First-principles data

Experiment gives unstrained AuCl (I41/amd) a density of 7.6 g/cm³. Experiment gives unstrained AuCl (tetragonal, I41/amd) a = 6.743, c = 8.694 Å. When AuCl (I4<sub>1</sub>/amd) (+3% biaxial strain in the (001) plane) is calculated with r2SCAN, the lattice constant a is 7.116 Å, the lattice constant c is 8.432 Å, the density is 7.231 g/cm³ and the strain normal to the (001) plane is -2.234 %.
When VCu2Al (Fm-3m) is calculated with r2SCAN, the volume is 12.9 Å³ per atom.
When O<sub>6</sub>ScSr<sub>2</sub>Ta (R-3) is calculated with N12, the calculated smallest direct gap is 3.573 eV.
When MoNiGa (I4mm) is calculated with HSE06, the elastic constant C13 is 180.2 GPa, the elastic constant C33 is 243.9 GPa, the elastic constant C44 is 129.9 GPa, the Poisson's ratio (Hill average) is 0.323, the longitudinal speed of sound in a polycrystal is 5.826 km/s and the transverse speed of sound in a polycrystal is 2.977 km/s.
We ran HISS on Hf2SnN (R-3m) and found that its calculated band gap is 0.00 eV.
When Pb<sub>4</sub>S<sub>3</sub>Se<sub>2</sub>Sn (Imm2) (-3% biaxial strain in the (100) plane, other dimensions held) is calculated with SevenNet-l3i5 (machine-learned potential) (remark: without LO-TO splitting), the highest zone-center phonon is 219 cm⁻¹.
When Ge<sub>2</sub>PtSr (R-3m) is calculated with r2SCAN, the resistivity times mean free path, ρλ (in the basal plane) is 14.62 10⁻¹⁶ Ω m² and the resistivity times mean free path, ρλ (along c) is 31.43 10⁻¹⁶ Ω m².
We ran GW (G0W0@r2SCAN) on C<sub>2</sub>N<sub>2</sub>Se<sub>2</sub>Sr (C2/c) (on the lattice of CaC2N2Se2) and found that its calculated smallest direct gap is 5.505 eV.
We ran TASK on CsLiSe (P-6m2) and found that its electron effective mass is 0.40 electron masses.
When C<sub>2</sub>InNb<sub>4</sub>P (P-6m2) is calculated with HSE06, the volume is 14.6 Å³ per atom.
We ran GFN1-xTB (tight binding) on ordered Sn<sub>0.125</sub>Ge<sub>0.75</sub>Si<sub>0.125</sub> (I-4) (+3% biaxial strain in the (001) plane, other dimensions held) and found that its energy relative to the unstrained cell is 20.27 meV/atom and its mean in-plane stress, positive in tension is 4.082 GPa.
We ran PBEsol on Ag<sub>2</sub>AuF<sub>6</sub>Ga (C2/m) (remark: doubtful: two programs disagree under PBEsol) and found that its calculated band gap is 1.23 eV.
When CuLa<sub>2</sub>LiO<sub>2</sub>S<sub>2</sub> (P-4m2) (+1.6% biaxial strain in the (100) plane) is calculated with SevenNet-0 (machine-learned potential), the volume is 17.7 Å³ per atom.
Experimentally, AgMgSb (I-4c2) has a band gap of 0.16 eV (estimate from experiment). When beta-AgMgSb (P4/nmm) is calculated with revTPSS, the calculated band gap is 0.00 eV.
When AgAu<sub>2</sub>Zn (P4/mmm) is calculated with MACE-MPA-0 (machine-learned potential), the lowest optical phonon at the zone centre (negative if imaginary) is 56.02 cm⁻¹.
Experiment gives BeTe (F-43m) a highest zone-centre phonon of 461 cm⁻¹ (film, Raman scattering). When wurtzite BeTe is calculated with r2SCAN (remark: without LO-TO splitting), the highest zone-center phonon is 502 cm⁻¹.
As measured, unstrained SrO (Fm-3m) has a highest zone-centre phonon of 227 cm⁻¹ (infrared dielectric response). We ran PET-OMAD-S (machine-learned potential) on SrO (P63/mmc) (on the lattice of BaO) (remark: without LO-TO splitting) and found that its highest zone-center phonon is 268 cm⁻¹.
When ordered Si<sub>0.5</sub>Ge<sub>0.5</sub> (P-3m1) (-0.75% biaxial strain in the (0001) plane) is calculated with HSE06, the calculated smallest direct gap is 0.911 eV, the energy relative to the unstrained cell is 1.885 meV/atom and the mean in-plane stress, positive in tension is -1.695 GPa.
We ran PET-OMat-S (machine-learned potential) on As<sub>3</sub>Ga<sub>7</sub>N<sub>2</sub>P<sub>2</sub> (R3m) and found that its lowest optical phonon at the zone centre (negative if imaginary) is 36.57 cm⁻¹.
We ran r2SCAN+SOC on BaCaPt2N2 (P-4m2) and found that its formation energy is -0.80 eV per atom.
We ran r2SCAN+D3(BJ)+SOC on FSSc (Pnma) and found that its calculated band gap is 2.35 eV.
We ran r2SCAN on Nb<sub>5</sub>Ni (Cmmm) (at 5 GPa) and found that its longest distance from Ni to its first shell of neighbours is 3.275 Å and its change in volume is -2.585 %.
We ran PBEsol on In<sub>2</sub>SSc<sub>2</sub> (R-3m) (-1% uniaxial strain along [11-20]) and found that its lowest optical phonon at the zone centre (negative if imaginary) is 47.53 cm⁻¹.
We ran AM05 on IrKSe<sub>2</sub> (P-3m1) and found that its volume is 22.9 Å³ per atom.
We ran PBEsol on As<sub>3</sub>In<sub>7</sub>P<sub>2</sub>Sb<sub>2</sub> (R3m) (-0.75% uniaxial strain along [1-100]) and found that its lowest optical phonon at the zone centre (negative if imaginary) is 21.89 cm⁻¹.
When ordered Ga<sub>0.6</sub>Al<sub>0.4</sub>P<sub>0.4</sub>Sb<sub>0.6</sub> (R3m) is calculated with r2SCAN+D3(BJ), the formation energy is -0.33 eV per atom.
We ran HSE06 on AuCaCsTe<sub>2</sub> (Cmme) and found that its volume is 41.4 Å³ per atom.
When Ta2VC3 (P4/nmm) (on the lattice of Ta2NbC3) is calculated with PBEsol, the calculated band gap is 0.00 eV.
We ran PBEsol on I<sub>5</sub>Rb<sub>2</sub>STa (I4mm) (remark: doubtful) and found that its electron effective mass is 0.69 electron masses.
We ran LDA on Cs<sub>2</sub>ORb<sub>4</sub>Te<sub>2</sub> (C2/m) and found that its mean electronic relative permittivity is 4.470 and its long-wavelength refractive index (mean over directions) is 2.114.
We ran PBEsol on HfMoNb<sub>2</sub> (Immm) and found that its lowest optical phonon at the zone centre (negative if imaginary) is 133.4 cm⁻¹, its electron-phonon coupling constant λ is 0.728 and its electrons' mean free path at 300 K is 4.120 nm.
We ran SevenNet-l3i5 (machine-learned potential) on BaPdSiZn<sub>2</sub> (I4mm) (+1.5% shear strain between [110] and [001]) and found that its energy relative to the unstrained cell is 0.434 meV/atom and its shear stress is 0.432 GPa.